Computed values

| Formula | Symmetry | System | Method | Remark | Result | measured |
|---|---|---|---|---|---|---|
| w-BN | P63mc | -1% biaxial strain in the (10-10) plane | non-SCC DFTB (tight binding) | without LO-TO splitting | ω_max(Γ) 985 cm^-1 | unstrained BN (hexagonal, P63/mmc): highest zone-centre phonon = 1370 cm⁻¹ (Lorentz oscillator parameters from literature infrared data) |
| anatase TiO₂ | - | -1% isotropic strain within the (110) plane | RPBE | - | volume per atom 12 A^3/atom | unstrained TiO2 (I41/amd): volume = 11.36 Å³/atom (diffraction) |